First-principles data

VZn3 (space group Pm-3m, no. 221), (100) slab by r2SCAN meta-GGA → surface energy per unit area 2.0 J/m2
SrCoRhSi2 (space group P4/nmm) by r2SCAN meta-GGA → mean atomic volume 17 A^3/atom
BaSrTeF2 (space group P4/nmm) by r2SCAN+rVV10 → mean atomic volume 24 A^3/atom
GaSbSe3 (space group Pnma) by r2SCAN+rVV10 → ρ_calc 5.43 g/cc, E_coh per atom 3.25 eV per atom
PbCrO(BO3) (space group Pnma, no. 62) by r2SCAN+U → formation enthalpy -2.3 eV per atom
KLaTiO4 (space group P2_1/m, no. 11) by HSE06 hybrid DFT → calculated energy band gap 5.4 eV; vs lab value: KLaTiO4 (P4/nmm): band gap = 4.09 eV (powder)
Li2Fe3O4(AsO4) (space group Imm2, no. 44) by r2SCAN+U → formation enthalpy -1.8 eV per atom
K2MnCl6 (space group Fm-3m) by r2SCAN+U+rVV10 → formation enthalpy -1.6 eV per atom
NaCuFe2S4 (space group I-4, no. 82) by r2SCAN meta-GGA → formation enthalpy -0.7 eV per atom
Cd2(CO3)(SeO3) (space group P2_1/m, no. 11) by HSE06 hybrid DFT → calculated smallest direct gap 4.85 eV
Gd3Ni2 (space group R-3, no. 148) by r2SCAN meta-GGA (remark: the magnetic order is undecided) → net magnetization 4.6 Bohr magnetons per atom; vs lab value: Gd3Ni2 (C2/m): net moment = 4.2 μB/atom (at 5 K, by magnetisation, on a polycrystal)
SmMnB2 (space group Pnma, no. 62), no spin by r2SCAN meta-GGA → ρ_calc 7.85 g/cc
rocksalt europium monoselenide by r2SCAN meta-GGA → formation enthalpy -2.3 eV per atom; vs lab value: formation enthalpy = -450.4 kJ/mol (298 K)
Ba2ZnBiN (space group P2_1/m, no. 11) by r2SCAN+rVV10 → compression modulus 15 GPa
CaCd2P2 (space group P-3m1, no. 164) by LAK → calculated difference between the direct and fundamental band gaps (LAK) 0.10 eV
NbBeSi (space group P4/nmm, no. 129) by r2SCAN meta-GGA → shear modulus G 104 GPa, elastic modulus 259 GPa
rubidium hexafluorophosphate (RbPF6) (space group Pnnm, no. 58) by DFT (PBE) → calculated energy band gap 7.2 eV
NaCdCrF5 (space group Pmmm, no. 47) by r2SCAN+U → calculated smallest direct gap 2.66 eV
KAuTe (space group P6_3/mmc, no. 194) by DFT (PBE) → ρ_calc 6.13 g/cc, energy relative to the most stable decomposition products -59 meV atom⁻¹, E_coh per atom 2.79 eV per atom, total DOS at the Fermi energy 0.03 per eV per atom
beryllium orthosilicate (Be2SiO4) (space group I-42d, no. 122) by DFT (PBE) → mean atomic volume 8 A^3/atom; vs lab value: Be2SiO4 (R-3): volume = 8.82 Å³/atom (diffraction)
KYZnO3 (space group P6_3mc, no. 186) by HSE06 hybrid DFT → calculated energy band gap 4.0 eV
CoRhO4 (space group P2/m, no. 10) by r2SCAN meta-GGA → mean atomic volume 9 A^3/atom
KLi2GdAs2 (space group P-3m1, no. 164) by r2SCAN meta-GGA → ρ_calc 4.29 g/cc, energy relative to the most stable decomposition products 3 meV atom⁻¹, E_coh per atom 3.35 eV per atom
chromium monogermanide (CrGe) (space group C2/m, no. 12) by r2SCAN meta-GGA → compression modulus 78 GPa